{"compound": "Ta3VO8", "space_group": "P2/m", "system": "+1% biaxial strain in the (001) plane", "method": "PBE", "net spin moment [Bohr magnetons per atom]": 0.22}
{"compound": "WN", "space_group": "P-6m2", "system": "on the lattice of WC", "method": "AM05", "density of states within about 0.2 eV of the Fermi energy [states/eV per atom]": 0.493, "avg. Fermi velocity vF [10⁵ m/s]": 7.132}
{"compound": "SiC", "space_group": "P63/mmc", "method": "PET-OMat-S (machine-learned potential)", "volume [Å^3/atom]": 8.5, "measured": "SiC (R3m): volume = 10.33 Å³/atom (diffraction)"}
{"compound": "wurtzite GaAs", "space_group": "P63mc", "system": "+3% biaxial strain in the (0001) plane, other dimensions held", "method": "PBEsol+D3", "remark": "without LO-TO splitting", "top zone-centre optical mode [1/cm]": 258, "measured": "GaAs (P63mc): highest zone-centre phonon = 267 cm⁻¹ (nanostructure, Raman scattering at room temperature)"}
{"compound": "alpha-Na2MgPb", "method": "LAK", "ΔHf [eV/atom]": -0.17}
{"compound": "Ga2PAs", "space_group": "P3m1", "method": "PBE0@PBE", "computed minimum direct band gap [eV]": 2.294, "measured": "GaP0.5As0.5 (alloy, F-43m): smallest direct gap = 2.04 eV (polycrystal, 1e+17 carriers per cm³, 300 K, electroreflectance)"}
{"compound": "Nb3CN2", "space_group": "Immm", "method": "PET-OMat-S (machine-learned potential)", "volume [Å^3/atom]": 11.3}
{"compound": "WMoSSe3", "space_group": "P3m1", "system": "-2% equibiaxial strain in (0001)", "method": "PBE0@PBE", "computed minimum direct band gap [eV]": 2.868}
{"compound": "B2NP", "space_group": "P-6m2", "method": "LDA", "K0 [GPa]": 95}
{"compound": "WMo3", "space_group": "P4/mmm", "system": "+0.75% equibiaxial strain in (001)", "method": "MACE-MPA-0 (machine-learned potential)", "strain energy Es [meV per atom]": 3.193, "mean in-plane stress σ∥ (positive = tensile) [GPa]": 4.275}
{"compound": "SnSiO4", "space_group": "Cmmm", "system": "pressurized to 2 GPa", "method": "PBE", "remark": "without LO-TO splitting", "top zone-centre optical mode [1/cm]": 813}
{"compound": "GeSi2N4", "space_group": "Pm", "system": "uniaxial ε_[100] = +1.5%, ε⊥ = 0", "method": "PBE", "⟨dNN⟩ [angstrom]": 1.765, "shortest N nearest-neighbour distance [angstrom]": 1.738, "maximum first-shell N–neighbour separation r_max [angstrom]": 1.873}
{"compound": "TiSn3S4Se4", "space_group": "C2/m", "system": "under uniaxial strain of -2.4% in the [001] direction", "method": "PET-OMat-S (machine-learned potential)", "volume [Å^3/atom]": 24.9}
{"compound": "In2CTe", "space_group": "R-3m", "method": "PET-OMAD-S (machine-learned potential)", "C44 [GPa]": 24.44, "polycrystalline Poisson's ratio ν (Hill average)": 0.337, "longitudinal acoustic velocity (polycrystalline average) [km s⁻¹]": 3.937, "transverse elastic wave velocity in the polycrystal [km s⁻¹]": 1.954, "elastic Debye temperature θD [K]": 240.9}
{"compound": "KAgSiF6", "space_group": "F-43m", "method": "PBE", "average electron effective mass [m_e]": 0.61}
{"compound": "Li6ZnO4", "space_group": "P42/nmc", "method": "PET-OMAD-S (machine-learned potential)", "remark": "without LO-TO splitting", "top zone-centre optical mode [1/cm]": 683}